Computed values

zinc-blende InAs (F-43m), neutral In vacancy, 32-atom cell, As-rich; SevenNet-l3i5+D3(BJ) (machine-learned potential); formation energy: 1.18 eV
antimony oxybromide, atomically thin sheet; LDA; calculated band gap: 1.70 eV
HfWO4 (Cmmm), (010) surface, 6.9 Å film; WC; work function: 3.46 eV
ZrTi3O8 (C222, orthorhombic), As incorporated on the O sublattice (AsO) (site 2 of 3), substitution level 1/24; SevenNet-0 (machine-learned potential); substitution energy: 6.57 eV
Sn3S2Se4 (Cm, monoclinic); PBEsol; hole mass (harmonic mean over directions): 0.656 m_e
molybdenum phosphide (11-20) surface (P-6m2, hexagonal), 4.9 Å thick; LDA; work function: 4.86 eV
BaCaCu4O4 (I-4m2, tetragonal); TPSS (remark: doubtful: it includes the strain energy of another functional's geometry); formation energy: -1.32 eV/atom
NiZn, slab cut parallel to the (110) plane, about 12 Å thick, with manganese in place of the outermost zinc; LDA; work function: 4.46 eV
Ti4AgCu (110) surface (P4/mmm, tetragonal), 8.2 Å thick; PBEsol; mean distance to the nearest neighbour: 2.650 Å; distance between the film's outermost nuclei: 6.028 Å; shortest distance between two atoms: 2.538 Å
CuCrO2 (C2/m), Sn substituting for Cr, 1 in 8; r2SCAN (remark: doubtful: the moment doesn't fit the electron count, so bands are partly filled on this k-mesh); net spin moment of the cell: 3.312 μB; largest spin moment on one atom: 2.947 μB
Si5C4Ge (I-4, tetragonal); PBEsol (remark: doubtful: it includes the strain energy of another functional's geometry); formation energy: 0.01 eV/atom
Ag3Al4 (I4/mmm, tetragonal), neutral Al vacancy (VAl) (next to 4 Ag and 8 Al), simulation box of 35 atoms; LDA (remark: doubtful); density of states within about 0.4 eV of the Fermi level: 0.332 states/eV per atom
Hf2SeTe3 (P3m1, trigonal), Sb incorporated on the Te sublattice (SbTe) (site 3 of 3), substitution level 1/12; rVV10; density of states within about 0.4 eV of the Fermi level: 0.412 states/eV per atom
In4GaSb5 (R3m, rhombohedral), neutral Sb self-interstitial (Sb_i), relative to the pure elements, supercell of 30 atoms; PET-OMAD-S (machine-learned potential); formation energy: 1.70 eV
cadmium chloride (R-3m, rhombohedral); HSE06+D3(BJ); calculated band gap: 4.88 eV [expt.: band gap 6.4 eV (single crystal, near-normal-incidence reflectance)]
Ta2PdS6 (C2/m, monoclinic), neutral Pd antisite on the S site (PdS) (site 3 of 3), simulation box of 27 atoms; r²SCAN+rVV10; density of states within about 0.4 eV of the Fermi level: 0.106 states/eV per atom
Cd2SeS (Cm, monoclinic); Stillinger-Weber (force field); volume: 26.2 Å³/atom
Si3GeO8 (C2); rigid-ion Morse (force field); volume: 14.5 Å³/atom
SnZnSi2O6 (001) surface (C2/c, monoclinic), 10.2 Å thick; r2SCAN; mean distance to the nearest neighbour: 1.687 Å; distance between the film's outermost nuclei: 9.777 Å; shortest distance between two atoms: 1.589 Å
InGaAl2P4 (11-20) surface (P3m1, trigonal), 5.9 Å thick; SCAN; ionization potential: 5.89 eV
silicon ditelluride, neutral Te vacancy (VTe) in a sheet, simulation box of 36 atoms; PBE; height between the outermost atoms: 3.335 Å; mean outward shift of the defect site's first shell of neighbours: 0.278 Å; largest shift of a host atom: 0.278 Å
In3PAsSb (100) surface (Imm2, orthorhombic), 4.4 Å thick; PBE; mean distance to the nearest neighbour: 2.610 Å; distance between the film's outermost nuclei: 4.269 Å; shortest distance between two atoms: 2.508 Å
CoNiRu (Imm2); PET-OMat-S (machine-learned potential); formation energy: 0.12 eV/atom
Mg3Br4Cl2, sheet; PBEsol; ionization potential: 7.54 eV